First-principles data

At the LDA level, hcp cobalt metal shows a density of states within about 0.2 eV of the Fermi energy of 0.804 states/eV per atom, a mean Fermi speed of 3.918 10⁵ m/s, a spin polarisation near the Fermi level of -57.17 % and a maximum local spin moment of 1.604 μB. Measurements on it find an ordered moment of 1.72 μB (for Co, 0 K, neutron diffraction).
At the TPSS level, Mg<sub>2</sub>AsTe<sub>2</sub> (P6<sub>3</sub>/mmc) (under 1.5 GPa) shows a density of states within about 0.2 eV of the Fermi energy of 0.718 states/eV per atom.
At the PBE level, ZrNbGe2Si2 (C2) shows a density of states within about 0.2 eV of the Fermi energy of 0.273 states/eV per atom.
According to rev-vdW-DF2, GaInAsSb (R3m) has a density of states within about 0.2 eV of the Fermi energy of 0.139 states/eV per atom.
According to RPBE, B1 erbium monoantimonide has a density of states within about 0.2 eV of the Fermi energy of 8.446 states/eV per atom, a mean Fermi speed of 0.379 10⁵ m/s, a spin polarisation near the Fermi level of -96.29 % and a maximum local spin moment of 2.615 μB. When ErSb (Fm-3m) is measured, the ordered moment is 7 μB (powder, for Er, neutron diffraction).
According to LDA, Ti<sub>2</sub>Cl<sub>3</sub>I<sub>3</sub> (Amm2) (remark: doubtful) has a density of states within about 0.2 eV of the Fermi energy of 0.612 states/eV per atom and a spin polarisation near the Fermi level of 23.25 %.
At the PBE level, the lead ruthenium tin oxide Pb2RuSnO6 (P4/mmm) shows a density of states within about 0.2 eV of the Fermi energy of 0.329 states/eV per atom, a spin polarisation near the Fermi level of 3.29 % and a maximum local spin moment of 0.915 μB.
According to PBE, ZnFeO<sub>2</sub> (P4/mmm) has a density of states within about 0.2 eV of the Fermi energy of 0.457 states/eV per atom, a mean Fermi speed of 3.959 10⁵ m/s, a spin polarisation near the Fermi level of -55.27 % and a maximum local spin moment of 2.689 μB.
At the PBE level, Ca<sub>2</sub>BiTaO<sub>6</sub> (P4/mmm) (remark: doubtful) shows a density of states within about 0.2 eV of the Fermi energy of 0.106 states/eV per atom.
At the r2SCAN level, C40 niobium disilicide (biaxially strained by -3.6% in the (0001) plane, cell otherwise fixed) shows a density of states within about 0.2 eV of the Fermi energy of 0.390 states/eV per atom, a strain energy of 59.42 meV/atom and an average in-plane normal stress (+ tensile, − compressive) of -19.44 GPa.
At the r2SCAN level, MoPdSi (F-43m) shows a density of states within about 0.2 eV of the Fermi energy of 0.430 states/eV per atom, a mean Fermi speed of 1.936 10⁵ m/s, a spin polarisation near the Fermi level of 91.70 % and a maximum local spin moment of 1.736 μB.
At the vdW-DF-C09 level, LiMg<sub>2</sub>Zn (Fm-3m) shows a density of states within about 0.2 eV of the Fermi energy of 0.247 states/eV per atom, a mean Fermi speed of 11.22 10⁵ m/s, a Hill shear modulus of 39.03 GPa, a Young's modulus (Voigt–Reuss–Hill average) of 93.47 GPa, an elastic stiffness c11 of 76.54 GPa and an elastic stiffness c12 of 38.96 GPa.